First-principles data

With HSE03, we obtain for orthorhombic Ti2Cl3I3 (space group Amm2) a net magnetic moment of 0.0 μB per atom. With LDA, we obtain for trigonal CrMnSe2 (space group P-3m1) (at a pressure of 10 GPa) (remark: not the ground state) a net magnetic moment of 1.7 μB per atom. Calculations on VCoP2S6 (space group C2) with rVV10 yield a net magnetic moment of 0.0 μB per atom. Calculations on monoclinic Mn3PtTe4 (space group C2/m) (ferromagnetic order) with r2SCAN+rVV10 yield a net magnetic moment of 1.4 μB per atom. Calculations on LaVO3 (space group Pm-3m) (on the lattice of NdVO3) with TPSS (remark: doubtful) yield a net magnetic moment of 0.4 μB per atom. Calculations on hexagonal Cs2MnGe3O9 (space group P63/m) with PBE+U yield a net magnetic moment of 0.0 μB per atom. With revPBE, we obtain for monoclinic Fe2Ni5 (space group C2/m) (ε_biax = +3% in the (001) plane) a net magnetic moment of 1.2 μB per atom. With r2SCAN, we obtain for La3Mn5TiO14 (space group P321) a net magnetic moment of 0.9 μB per atom. Calculations on B2 TiCu (space group Pm-3m) with PBEsol yield a net magnetic moment of 0.4 μB per atom. Calculations on BiAsCr2O6 (space group R3) with rVV10+U yield a net magnetic moment of 0.6 μB per atom. Calculations on monoclinic SbFeO2F2 (space group C2/c) (at a pressure of 6 GPa) with LDA yield a net magnetic moment of 0.0 μB per atom. With PBEsol, we obtain for tetragonal BaMnAsBi (space group I4/mmm) a net magnetic moment of 0.0 μB per atom. With WC, we obtain for L21 VMn2Al (remark: doubtful) a net magnetic moment of 0.5 μB per atom. Measurements on it find a saturation moment per atom of 0.485 μB (full Heusler, 5 K, magnetisation). With PBEsol, we obtain for rhombohedral AuNi3 (space group R-3m) a net magnetic moment of 0.4 μB per atom. When Ni0.75Au0.25 (alloy, Fm-3m) is measured, the saturation moment per atom is 0.32 μB (quenched solid solution, from saturation magnetisation extrapolated to 0 K). With revPBE, we obtain for tetragonal MnFe2Ni9 (space group P4/mmm) a net magnetic moment of 1.2 μB per atom. With PBE, we obtain for MnFe7 (space group P2/m) a net magnetic moment of 2.0 μB per atom. Calculations on monoclinic FeCl2 (space group C2/m) with HSEsol (remark: not the ground state) yield a net magnetic moment of 0.0 μB per atom. When FeCl2 (R-3m) is measured, the saturation moment per atom is 1.467 μB (single crystal, in a saturating field, 4.2 K, saturation magnetisation above the metamagnetic transition). Calculations on orthorhombic MnCu2 (space group Pnma) ([100] axis strained uniaxially by +4.5%) with LDA yield a net magnetic moment of 0.0 μB per atom. With r2SCAN, we obtain for L12 Fe3Ga a net magnetic moment of 1.8 μB per atom. Calculations on rhombohedral CdCoS2 (space group R3m) with LDA yield a net magnetic moment of 0.4 μB per atom. With r2SCAN, we obtain for Mn3ZnCr8O16 (space group C222) a net magnetic moment of 0.2 μB per atom. With LDA, we obtain for MoCo2Al (space group Fm-3m) a net magnetic moment of 0.5 μB per atom. Calculations on VPtS2Se2 (space group P-3m1) with PBE+D3(BJ) yield a net magnetic moment of 0.2 μB per atom. With PBEsol, we obtain for Mn2FeTe3 (space group R-3c) (+1.5% biaxial strain in the (0001) plane) (remark: doubtful) a net magnetic moment of 1.4 μB per atom.